Computed values

- KLaGeS4 in P2_1, #4, neutral sulfur-site vacancy (site 4 of 4), periodic cell with 28 atoms: PBEsol0 theoretical widest band gap in the vicinity of the Fermi level 3.787 eV, theoretical energy of the lowest unoccupied state relative to the highest occupied state 3.787 eV; vs expt.: undoped KLaGeS4 (monoclinic, P21): band gap 3.4 eV
- LaSe2 in C2/m, #12, selenium-site arsenic (4-fold site), site fraction 1/20: TPSSh (remark: doubtful) theoretical widest band gap in the vicinity of the Fermi level 0.662 eV, theoretical energy of the lowest unoccupied state relative to the highest occupied state 0.662 eV; vs expt.: LaSe2 (P21/c): band gap 1.06 eV (film, optical transmission)
- CuH6N2Br in C2/c, P substituting for N, 1 in 12: optPBE-vdW theoretical widest band gap in the vicinity of the Fermi level 2.318 eV, theoretical energy of the lowest unoccupied state relative to the highest occupied state 2.318 eV
- fergusonite YNbO4 in C2/c, Au substituting for Nb, 1 in 8: optB88-vdW theoretical widest band gap in the vicinity of the Fermi level 1.637 eV, theoretical energy of the lowest unoccupied state relative to the highest occupied state 1.637 eV; vs expt.: undoped YNbO4 (C2/c): band gap 4.1 eV (powder, absorption edge and luminescence excitation)
- O1-NiO2, nickel-site zinc, 16.7% Zn doping: r²SCAN+D3(BJ) (remark: doubtful) theoretical widest band gap in the vicinity of the Fermi level 0.490 eV
- Sc4In2AlN7 in C2/m, #12: SG4 theoretical widest band gap in the vicinity of the Fermi level 0.902 eV, theoretical energy of the lowest unoccupied state relative to the highest occupied state 0.902 eV
- Cd6SSeTe4 in P3m1, #156: DFT-HSE06 theoretical widest band gap in the vicinity of the Fermi level 1.078 eV, theoretical energy of the lowest unoccupied state relative to the highest occupied state 1.078 eV
- Y2Sc3In2N7 in R3m, As substituting for N (site 3 of 7), 1 in 21: DFT-r2SCAN theoretical widest band gap in the vicinity of the Fermi level 0.622 eV, theoretical energy of the lowest unoccupied state relative to the highest occupied state 0.622 eV
- LiMgCl2Br in P2_1/m, #11, neutral magnesium-site vacancy, periodic cell with 30 atoms: DD-r²SCANH (remark: doubtful) theoretical widest band gap in the vicinity of the Fermi level 3.779 eV
- GeAl2O4 in Ama2, #40: DD-r²SCANH theoretical widest band gap in the vicinity of the Fermi level 6.807 eV, theoretical energy of the lowest unoccupied state relative to the highest occupied state 6.807 eV
- Y2Sc5GaN8 in C222, #21, neutral nitrogen self-interstitial, periodic cell with 32 atoms: DFT (LDA) (remark: doubtful: the moment doesn't fit the electron count, so bands are partly filled on this k-mesh) theoretical widest band gap in the vicinity of the Fermi level 0.394 eV, theoretical energy of the lowest unoccupied state relative to the highest occupied state 0.000 eV
- NbS3-I, sulfur-site silicon (site 4 of 6), site fraction 1/24: DSH theoretical widest band gap in the vicinity of the Fermi level 1.015 eV, theoretical energy of the lowest unoccupied state relative to the highest occupied state 1.015 eV; vs expt.: undoped NbS3 (P-1): band gap 1.0 eV (photoconduction edge)
- SnGeTe2 in Pm, #6: DFT-HSE06 theoretical widest band gap in the vicinity of the Fermi level 0.557 eV, theoretical energy of the lowest unoccupied state relative to the highest occupied state 0.557 eV
- stannite Cu2CdSnSe4, selenium-site oxygen, site fraction 1/16: DFT-HSE06 theoretical widest band gap in the vicinity of the Fermi level 0.455 eV, theoretical energy of the lowest unoccupied state relative to the highest occupied state 0.455 eV; vs expt.: undoped Cu2CdSnSe4 (I-42m): band gap 0.9 eV
- YPb2SbO6 in C2/m, #12, yttrium-site barium, site fraction 1/4: DFT-r2SCAN theoretical widest band gap in the vicinity of the Fermi level 2.580 eV, theoretical energy of the lowest unoccupied state relative to the highest occupied state 0.000 eV
- GeFCl in P1, #1, neutral chlorine-site vacancy (2-fold site), periodic cell with 36 atoms: DFT-HSE06 theoretical widest band gap in the vicinity of the Fermi level 1.955 eV, theoretical energy of the lowest unoccupied state relative to the highest occupied state 1.708 eV, net spin magnetization integrated over the cell 1 μB, largest atomic spin magnetic moment 0.119 μB
- InGa7P2As6 in P1, #1, neutral gallium-site vacancy (site 5 of 7), periodic cell with 32 atoms: DFT (LDA) theoretical widest band gap in the vicinity of the Fermi level 0.257 eV, theoretical energy of the lowest unoccupied state relative to the highest occupied state 0.000 eV
- Cd4Hg2Se5Te in P3m1, #156, neutral tellurium-site vacancy, periodic cell with 48 atoms: DFT-HSE06 theoretical widest band gap in the vicinity of the Fermi level 0.823 eV, theoretical energy of the lowest unoccupied state relative to the highest occupied state 0.823 eV
- LuScHfO5 in Cmc2_1, #36, neutral oxygen-site vacancy (site 1 of 5), periodic cell with 32 atoms: DFT-HSE06 theoretical widest band gap in the vicinity of the Fermi level 3.701 eV, theoretical energy of the lowest unoccupied state relative to the highest occupied state 2.211 eV
- Ba3WO5Cl2 in P2_1/m, #11, neutral tungsten-site vacancy, periodic cell with 44 atoms: DFT-HSE06 theoretical widest band gap in the vicinity of the Fermi level 2.466 eV, theoretical energy of the lowest unoccupied state relative to the highest occupied state 1.413 eV, net spin magnetization integrated over the cell 2 μB, largest atomic spin magnetic moment 0.513 μB
- HgZn2S3 in P2_1, #4, mercury-site bismuth, site fraction 1/4: DFT-HSE06 theoretical widest band gap in the vicinity of the Fermi level 1.891 eV, theoretical energy of the lowest unoccupied state relative to the highest occupied state 0.000 eV
- InGa5P6 in R3, #146, indium-site cadmium, site fraction 1/4: DFT-HSE06 theoretical widest band gap in the vicinity of the Fermi level 1.936 eV, theoretical energy of the lowest unoccupied state relative to the highest occupied state 0.000 eV
- Ra2TlTaO6 in Fm-3m, #225: DFT-HSE06 theoretical widest band gap in the vicinity of the Fermi level 3.714 eV, theoretical energy of the lowest unoccupied state relative to the highest occupied state 3.714 eV
- InGaN2 in Cc, neutral N vacancy (site 2 of 4), 32-atom cell: DFT-HSE06 theoretical widest band gap in the vicinity of the Fermi level 2.129 eV, theoretical energy of the lowest unoccupied state relative to the highest occupied state 0.000 eV; vs expt.: In0.5Ga0.5N (alloy, wurtzite, P63mc): band gap 1.75 eV (film, 295 K, optical absorption)
- B6P5As in Cm, neutral P vacancy (site 4 of 5), 24-atom cell: evGW@r²SCAN (remark: doubtful: the cell, or its vacuum, may be too small for this result) theoretical widest band gap in the vicinity of the Fermi level 1.547 eV, theoretical energy of the lowest unoccupied state relative to the highest occupied state 1.547 eV
- KBi2SbO6 in R3, #146, antimony-site phosphorus, site fraction 1/4: DFT-HSE06 (remark: doubtful: the cells may differ in a second way, such as a distortion that only some of them made, so their differences needn't come from the stated change) theoretical widest band gap in the vicinity of the Fermi level 4.043 eV, theoretical energy of the lowest unoccupied state relative to the highest occupied state 4.043 eV
- tetragonal LaVO4 in I41/amd, Er substituting for La, 1 in 6: DFT-PBEsol theoretical widest band gap in the vicinity of the Fermi level 1.799 eV, theoretical energy of the lowest unoccupied state relative to the highest occupied state 0.000 eV; vs expt.: undoped LaVO4 (monoclinic monazite, P21/c): band gap 3.5 eV (powder)
- CdZn4O5 in Imm2, #44, oxygen-site sulfur (next to 2 Cd and 2 Zn), site fraction 1/15: r²SCAN+D3(BJ)-ATM theoretical widest band gap in the vicinity of the Fermi level 0.838 eV, theoretical energy of the lowest unoccupied state relative to the highest occupied state 0.838 eV
- YInZnS3 in Cmcm, Al substituting for Zn, 1 in 6: DFT-r2SCAN theoretical widest band gap in the vicinity of the Fermi level 1.970 eV, theoretical energy of the lowest unoccupied state relative to the highest occupied state 0.000 eV
- B-Ta2O5, tantalum-site antimony, site fraction 1/8: DFT-HSE06 theoretical widest band gap in the vicinity of the Fermi level 4.578 eV, theoretical energy of the lowest unoccupied state relative to the highest occupied state 4.578 eV; vs expt.: undoped Ta2O5 (phase not stated): band gap 3.9 eV
- NaCl-type GaN: LDA (VWN) theoretical widest band gap in the vicinity of the Fermi level 0.425 eV, theoretical energy of the lowest unoccupied state relative to the highest occupied state 0.425 eV; vs expt.: GaN (wurtzite, P63mc): band gap 3.45 eV (298 K)
- BeZn3Te4 in P-43m, I substituting for Te, 1 in 16: PBEsol+D3 theoretical widest band gap in the vicinity of the Fermi level 1.571 eV, theoretical energy of the lowest unoccupied state relative to the highest occupied state 0.000 eV